DFT results

Compound; Symmetry; Method; Result; expt.
rock-salt indium monotelluride; -; HSE; a-axis length 6.222 Å; a = 6.18 Å (cubic rocksalt, 300 K, powder X-ray diffraction)
BaZnOS; Cmcm; revTPSS; "a-axis length 3.958 Å; b 12.833 Å; c 6.103 Å"; a = 3.962, b = 12.854, c = 6.117 Å (240 K, diffraction, on the paper's own axes)
ScGdS3; Pnma, No. 62; optB86b-vdW; "a-axis length 7.051 Å; b 9.448 Å; c 6.353 Å"; a = 7.036, b = 9.457, c = 6.383 Å (diffraction, on the paper's own axes)
cotunnite (PbCl2); Pnma; GGA-PBEsol; "a-axis length 7.548 Å; b 4.488 Å; c 9.080 Å"; a = 7.605 Å (compiled crystal data, on the paper's own axes)
C15 Fe2Zr; Fd-3m, No. 227; PBE+D3; a-axis length 6.955 Å; a = 7.056 Å (MgCu2 type)
NaI; Fm-3m; revPBE; a-axis length 6.683 Å; a = 6.47 Å
rock-salt potassium bromide; Fm-3m, No. 225; r²SCAN; a-axis length 6.603 Å; a = 6.597 Å (rock salt)
Pt3Li2B; P4332, No. 212; rVV10; a-axis length 6.893 Å; a = 6.755 Å (filled β-Mn type)
B2 zirconium cobalt; -; LDA; a-axis length 3.105 Å; a = 3.196 Å (X-ray diffraction)
BaCrO4 (barium chromate); Pnma, No. 62; revPBE+D3; "a-axis length 9.085 Å; b 5.650 Å; c 7.385 Å"; a = 9.103, b = 5.526, c = 7.337 Å (diffraction, on the paper's own axes)
B2 RuHf; Pm-3m, No. 221; r2SCAN+rVV10; a-axis length 3.220 Å; a = 3.225 Å (diffraction)
Al2W3O12 (aluminum tungstate); Pbcn, No. 60; vdW-DF-cx; "a-axis length 12.606 Å; b 9.102 Å; c 9.179 Å"; -
PdSe; P42/mbc; GGA-PBE; "a-axis length 11.770 Å; c 7.118 Å"; a = 11.565, c = 6.998 Å (153 K, diffraction)
CrCl2 (chromium(II) chloride); Pnnm, No. 58; AM05; "a-axis length 6.399 Å; b 6.830 Å; c 3.352 Å"; a = 5.957, b = 6.621, c = 3.48 Å (diffraction, on the paper's own axes)
NbPt3; P21/m; PBE+D3; "a-axis length 4.877 Å; b 5.546 Å; c 9.297 Å; interaxial angle β 100.69 deg"; b = 5.537 Å (on the paper's own axes)
L21 AlTiCo2; -; HSEsol; a-axis length 5.811 Å; a = 5.848 Å (L2_1)